Computed values

Calculations on the (111) surface of CaCl2 (Fm-3m) (15.3 Å film) with GGA-PBE (remark: doubtful: it includes the strain energy of another functional's geometry) yield a surface energy γ of 0.13 J/m2. Calculations on the (100) surface of Al3PSb2 (Imm2, #44) (film 8.4 angstroms in thickness) with LAK (remark: doubtful: it includes the strain energy of another functional's geometry) yield a surface energy γ of 0.70 J/m2. Calculations on S substituting for Sb (next to 4 Ga) in In2Ga2PSb3 (R3m) (8.33% S) with GGA-PBEsol yield an electronic density of states near the Fermi level (within about 0.4 eV) of 0.115 states/eV per atom. Calculations on the (11-20) surface of In5P2As3 (R3m, #160) (film 6.5 angstroms in thickness) with rev-vdW-DF2 yield an E_vac − E_CBM of 4.60 eV. Calculations on a Ge atom occupying a Si lattice site (GeSi) in a sheet of SnSiTe (12.5% Ge doping) with GGA-PBEsol (remark: doubtful) yield a work function φ of 4.73 eV. With GGA-PBE, we obtain for the (001) surface of CdSbS2Cl (Pnma, #62) (film 6.4 angstroms in thickness) a surface energy γ of 0.26 J/m2. With GGA-PBEsol, we obtain for the (110) surface of cubic ZnS (film 3.8 angstroms in thickness) an E_vac − E_CBM of 3.23 eV. When it is measured, the electron affinity is 3.8 eV ((110) face, photoemission ionisation energy minus band gap). Calculations on a neutral Nb vacancy in Nb2HfO6 (P42/mnm) (36-atom cell, from the pure elements) with GGA-PBEsol yield a formation enthalpy of 2.07 eV. Calculations on the (11-20) surface of LaTiAl4 (P6/mmm, #191) (film 8.9 angstroms in thickness) with GGA-PBEsol yield a surface energy γ of 1.23 J/m2. Calculations on the (001) surface of C54 TiSi2 (film 4.2 angstroms in thickness) with PW91 yield a work function φ of 4.00 eV. When TiSi2 (Fddd) is measured, the work function is 4 eV (approximate mid-value of reported values). With GGA-PBEsol, we obtain for the (010) surface of Ca2SnGe (Amm2, #38) (film 4.6 angstroms in thickness) a surface energy γ of 0.82 J/m2. Calculations on neutral interstitial O (O_i) in Ag3AsO4 (P-43n, #218) (32-atom supercell) with r2SCAN meta-GGA yield an electronic density of states near the Fermi level (within about 0.4 eV) of 0.379 states/eV per atom. Calculations on CsK3 (P4/mmm, #123) with SCAN yield a calculated E_gap of 0.00 eV. Calculations on the (11-20) surface of HfN (P63/mmc) (9.4 Å film) with GGA-PBEsol yield a density of states at the Fermi level of 0.652 states/eV per atom. With GGA-PBE, we obtain for a neutral S-on-Se antisite defect (SSe) in Pb4SSeTe2 (Pmm2, #25) (32-atom supercell, elemental reference states) (remark: doubtful: it includes the strain energy of another functional's geometry) a formation enthalpy of 0.11 eV. With GGA-PBE, we obtain for a neutral K vacancy in KScSTe (R3m) (28-atom cell) an avg. 1NN radial relaxation around the defect (+ outward, − inward) of 0.006 Å and a maximum host-atom displacement of 0.116 Å. Calculations on Be3PBi (Pmm2) with GGA-PBE yield an electronic density of states near the Fermi level (within about 0.4 eV) of 0.181 states/eV per atom. With PET-OMat-S+D3(BJ) (machine-learned potential), we obtain for a Cd atom occupying a Ga lattice site (CdGa) in chalcopyrite AgGaTe2 (1 of 8 replaced) a substitution energy E_sub of 0.29 eV. Calculations on Al2ScGaN4 (Cm, #8) with GGA-PBEsol yield a V/N of 9.3 Å3/atom. With DFT-LDA, we obtain for a Bi atom occupying a Si lattice site (BiSi) (site 3 of 4) in SiO2 (P1, #1) (12.5% Bi doping) a calculated maximum gap around the Fermi energy of 4.206 eV and a calculated occupied-unoccupied gap of 0.377 eV. When undoped SiO2 (amorphous, fused silica) is measured, the band gap is 9.0 eV (298 K). With WC, we obtain for BaMg2P2 (P-3m1, #164) a calculated maximum gap around the Fermi energy of 1.032 eV and a calculated occupied-unoccupied gap of 1.032 eV. With GGA-PBEsol, we obtain for the (100) surface of Sr2TiSnO6 (I4/m, #87) (film 8.5 angstroms in thickness) (remark: doubtful: it includes the strain energy of another functional's geometry) a surface energy γ of 1.14 J/m2. With r2SCAN meta-GGA, we obtain for a neutral missing O atom (VO) (next to 2 Ti and 1 Zr) in HfZrTi2O8 (C222, #21) (36-atom supercell, elemental reference states) (remark: doubtful: it includes the strain energy of another functional's geometry) a formation enthalpy of 5.50 eV. With SevenNet-0 (machine-learned potential), we obtain for CoNi4Al5 (P4/mmm) a V/N of 11.9 Å3/atom.